Simulation summary

DFT (PBEsol) run on Pd2NiGa in P4/mmm finished: enthalpy of formation = -0.4 eV/atom
DFT-LDA run on TiCd2 in P6/mmm finished: softest optical mode frequency at q = 0 (negative if unstable) = 47.26 cm⁻¹
MACE-MPA-0 (machine-learned potential) run on La4Mg3Ga in R-3m, uniaxial strain ε = +1.5% along [1-100] finished: elastic strain energy = 1.062 meV per atom, stress along the uniaxial loading direction (positive for tension) = 0.750 GPa
rVV10 run on SbP3 in P1 finished: a = 3.682 Å, density = 3.881 g/cc, mean nearest-neighbour (NN) spacing = 2.371 Å, average distance between Sb and its 3 nearest neighbours = 2.648 Å
DFT (PBEsol) run on CdTi in P-6m2 finished: phonon-limited basal-plane resistivity at 300 K = 46.04 μΩ·cm, c-axis resistivity due to electron-phonon scattering at 300 K = 773.2 μΩ·cm, dimensionless electron–phonon coupling λ_el-ph = 0.816, average distance an electron travels between collisions at 300 K = 4.579 nm
PET-OMAD-S (machine-learned potential) run on AlInGa4P4Sb2 in P1 finished: shear modulus (VRH average) = 35.17 GPa, aggregate Young's modulus Y (VRH) = 89.40 GPa, largest normal-mode wavenumber at the simulation cell's Brillouin-zone center = 408.4 cm⁻¹, energy of mixing ΔE_mix (reference states: InGa2P2Sb and AlGa2P2Sb, both in space group Cm) = 1.917 meV per atom, isotropic Poisson ratio (VRH) = 0.271, empirically predicted hardness H_V = 5.310 GPa
SevenNet-l3i5 (machine-learned potential) run on SrHfAu2 in P4/mmm finished: enthalpy of formation = -0.6 eV/atom
DFT (PBEsol) run on CsAuTe in Cmcm finished: directionally averaged hole effective mass (harmonic mean) = 0.600 m0
DFT (PBEsol) run on Pb6STe5 in P-3m1 finished: directionally averaged hole effective mass (harmonic mean) = 0.110 m0, shear modulus (VRH average) = 27.50 GPa, aggregate Young's modulus Y (VRH) = 69.00 GPa, elastic stiffness constant C11 = 82.15 GPa, elastic stiffness constant C12 = 22.66 GPa
r2SCAN meta-GGA run on CaGe in Cmcm, under biaxial strain of +3% in the (001) plane, other dimensions fixed (remark: without LO-TO splitting) finished: ω_max(Γ) = 208 cm⁻¹
MACE-MPA-0 (machine-learned potential) run on Ti4CdAg in P4/mmm finished: softest optical mode frequency at q = 0 (negative if unstable) = 68.33 cm⁻¹
DFT-LDA run on Cd2HgZnTe4 in P3m1 finished: shear modulus (VRH average) = 16.30 GPa, aggregate Young's modulus Y (VRH) = 43.83 GPa, elastic stiffness constant C11 = 68.50 GPa, elastic stiffness constant C12 = 37.47 GPa, elastic stiffness constant C13 = 31.34 GPa
TM run on RbIrSe2 in R3m finished: enthalpy of formation = -0.6 eV/atom
r2SCAN+D3(BJ)-ATM run on ZnAlNO in Pmc21 finished: low-frequency dielectric constant = 9
HISS run on FeC2N2S2 in C2/m (remark: not the ground state) finished: magnetization M = 0.6 μ_B/atom
r2SCAN meta-GGA run on NaK3ZrSe4 in P-43m, on the lattice of NaAg3ZrSe4 finished: calculated minimum direct band gap = 1.918 eV
DFT (PBEsol) run on KHO in P21 finished: low-frequency dielectric constant = 9
DFT (PBEsol) run on Pb2Cd2S3Te in Cm, uniaxial strain ε = -0.8% along [010] finished: cell volume per atom = 25 A^3/atom
PET-OMat-S (machine-learned potential) run on WCo2GeSi2 in P4mm (remark: doubtful: the cell is unstable against strain in DFT) finished: elastic stiffness constant C11 = 172.9 GPa, elastic stiffness constant C12 = 231.1 GPa, elastic stiffness constant C13 = 152.6 GPa, elastic stiffness constant C33 = 180.4 GPa, elastic stiffness constant C44 = 37.08 GPa
BLYP run on MgHg2SSe2 in P3m1 finished: cell volume per atom = 24 A^3/atom
OFR2 run on MgV2Rh3 in P4/mmm (remark: doubtful: it includes the strain energy of another functional's geometry) finished: enthalpy of formation = -0.4 eV/atom
HSE06 hybrid DFT run on wurtzite beryllium monoxide, (10-10) in-plane biaxial strain of +1% finished: calculated minimum direct band gap = 9.396 eV [experimental value: unstrained BeO (P63mc): band gap = 10.5 eV]
DFT (PBEsol) run on TaNbCN in P-3m1, in the TaMoCN lattice finished: electronic density of states near the Fermi level (within about 0.2 eV) = 0.493 states/eV per atom
r2SCAN+D3(BJ) run on Zn2SnSiP4 in I-4 finished: directionally averaged hole effective mass (harmonic mean) = 0.256 m0
r2SCAN meta-GGA run on Hf2ZrN in Immm, in the Hf2TiN lattice finished: calculated electronic band gap = 0.0 eV
vdW-DF-cx run on Ni3Pd in Fmmm finished: magnetization M = 0.6 μ_B/atom [experimental value: Ni0.75Pd0.25 (alloy, Fm-3m): saturation moment per atom = 0.59 μB]
OFR2 run on kesterite CZGeS in I-4 finished: enthalpy of formation = -0.5 eV/atom
PET-MAD-S 1.6 (machine-learned potential) run on Sr2Mg2Pt2Si3Ge in C2 finished: cell volume per atom = 20 A^3/atom
GAM run on In3AlAs2Sb2 in P3m1, uniaxial strain ε = -2% along [0001] finished: cell volume per atom = 32 A^3/atom
r2SCAN meta-GGA run on GaAl4As2Sb3 in I-4m2 finished: calculated electronic band gap = 1.2 eV
SevenNet-l3i5 (machine-learned potential) run on Li2InBiCl6 in R-3 (remark: without LO-TO splitting) finished: ω_max(Γ) = 262 cm⁻¹
DFT (PBEsol) run on ScAl4Sb4P in I-4 finished: low-frequency dielectric constant = 14